crystal & space group & system & theory & remark & result & experiment \\
\hline
MnFe$_{2}$PdNi$_{12}$ & R$\bar{3}$m & - & PBE & - & magnetic moment 1.00 μB/atom & - \\
CsCl-type AgZn & - & - & LDA & - & mean atomic volume 14.5 Å³ per atom & volume 15.72 Å³/atom (diffraction) \\
hexagonal close-packed rhodium & - & under 4.5 GPa & LDA & - & mean density of states in a window of roughly ±0.2 eV centred on E$_{F}$ 1.639 states/eV per atom; avg. Fermi velocity v$_{F}$ 3.857 10⁵ m/s & - \\
Sr$_{2}$CaV$_{2}$O$_{7}$ & I4/mmm & - & PBE+U & - & mean atomic volume 12.8 Å³ per atom & - \\
infinite-layer CaFeO$_{2}$ & P4/mmm & lattice fixed to that of CaCuO$_{2}$ & PBE & - & mean density of states in a window of roughly ±0.2 eV centred on E$_{F}$ 0.459 states/eV per atom; avg. Fermi velocity v$_{F}$ 3.642 10⁵ m/s; degree of spin polarisation around E$_{F}$ -59.20 %; maximum site-projected spin moment 2.672 μ_B & - \\
LiCu$_{3}$ & I4/mmm & - & rSCAN & - & mean density of states in a window of roughly ±0.2 eV centred on E$_{F}$ 0.287 states/eV per atom; avg. Fermi velocity v$_{F}$ 9.379 10⁵ m/s & - \\
lithium niobite (LiNbO$_{2}$) & - & -1% isotropic strain within the (11$\bar{2}$0) plane & PBEsol & - & lowest optical phonon frequency at Γ (imaginary shown as negative) 74.32 cm⁻¹; mean high-frequency relative permittivity 8.577; isotropically averaged refractive index n(λ → ∞) 2.929 & - \\
CdHgS$_{2}$ & P3m1 & - & PBEsol & - & lowest optical phonon frequency at Γ (imaginary shown as negative) 31.48 cm⁻¹ & - \\
Bi$_{3}$SbTe$_{6}$ & - & free-standing 2D crystal & HSE06 & - & calculated band-gap energy 1.30 eV & - \\
SrPbTi$_{2}$O$_{6}$ & P4/mmm & +2% biaxial (001) strain at constant perpendicular cell length & HSE03 & - & calculated minimum direct band gap 3.112 eV & - \\
CoNiCu$_{2}$ & Pmm2 & +1.5% [001] uniaxial strain & LDA & - & magnetic moment 0.50 μB/atom & - \\
Cd3SiO & Pm-3m & - & PBEsol & doubtful & mean density of states in a window of roughly ±0.2 eV centred on E$_{F}$ 0.397 states/eV per atom & - \\
Ti$_{2}$Sb & I4/mmm & - & PBE & - & mean atomic volume 19.0 Å³ per atom & - \\
sodium yttrium sulfide & R$\bar{3}$m & - & PBE & - & G$_{VRH}$ 29.50 GPa; VRH Young's modulus 72.85 GPa; C$_{11}$ 105.1 GPa; C$_{12}$ 27.70 GPa; C$_{13}$ 22.57 GPa & - \\
MgY2GeS6 & P-6m2 & at 2 GPa & LDA & - & mean density of states in a window of roughly ±0.2 eV centred on E$_{F}$ 0.338 states/eV per atom & - \\
cobalt chloride & - & free-standing 2D crystal & r²SCAN & - & maximum site-projected spin moment 2.629 μ_B & - \\
SnSiO$_{4}$ & P2$_{1}$ & -1.5% [001] uniaxial strain & PBE & doubtful & harmonic average of the effective mass of holes over crystal directions 4.568 mₑ & - \\
ScAl3N4 & P3m1 & - & SevenNet-l3i5+D3(BJ) (machine-learned potential) & - & ΔH$_{f}$ -1.53 eV atom⁻¹ & - \\
PdVSi2 & Pmc21 & - & PBE & - & mean atomic volume 14.5 Å³ per atom & - \\
Mg$_{3}$ZnO$_{4}$ & R$\bar{3}$m & -2% isotropic strain within the (0001) plane & PBE & - & effective mass of electrons 0.35 mₑ & - \\
WSSe & R3m & - & rev-vdW-DF2 & - & ΔH$_{f}$ -0.77 eV atom⁻¹ & - \\
MgCdO$_{2}$ & P4/nmm & - & mBJ & - & harmonic average of the effective mass of holes over crystal directions 0.886 mₑ & - \\
Sr$_{4}$AgCuO$_{8}$ & C2/m & -3% isotropic strain within the (001) plane & PBE & - & mean atomic volume 13.7 Å³ per atom & - \\
ZrPb4Ge5 & I-4 & - & PBEsol & doubtful: the gap is so narrow that the bands may be inverted & harmonic average of the effective mass of holes over crystal directions 1.276 mₑ & - \\
alpha-rhombohedral boron & - & - & r²SCAN & - & harmonic average of the effective mass of holes over crystal directions 0.263 mₑ & B (β-rhombohedral, R-3m): hole mass 1.8 m_e \\
orthorhombic perovskite barium titanate & - & - & revPBE & without LO-TO splitting & top zone-centre optical mode 575 cm⁻¹ & highest zone-centre phonon 532 cm⁻¹ (Raman scattering) \\
NaMgAs & P4/nmm & -0.75% [001] uniaxial strain & HSE06@PBE & - & calculated minimum direct band gap 1.675 eV & - \\
K$_{3}$Na$_{3}$CoO$_{4}$ & P6$_{3}$mc & - & PBE+U & - & ΔH$_{f}$ -1.37 eV atom⁻¹ & - \\
NbWSSe3 & P3m1 & - & LDA & doubtful: it includes the strain energy of another functional's geometry & ΔH$_{f}$ -0.83 eV atom⁻¹ & - \\
CdZnO$_{2}$ & P3m1 & +3% isotropic strain within the (0001) plane & PBE & - & relative change in the (0001) interplanar spacing -2.942 % & - \\
RuCo$_{3}$PdSi$_{10}$ & Imm2 & - & PBEsol & - & ΔH$_{f}$ -0.48 eV atom⁻¹ & - \\
Sr$_{2}$HfPbO$_{6}$ & I4/m & - & PBE & doubtful & harmonic average of the effective mass of holes over crystal directions 3.120 mₑ & - \\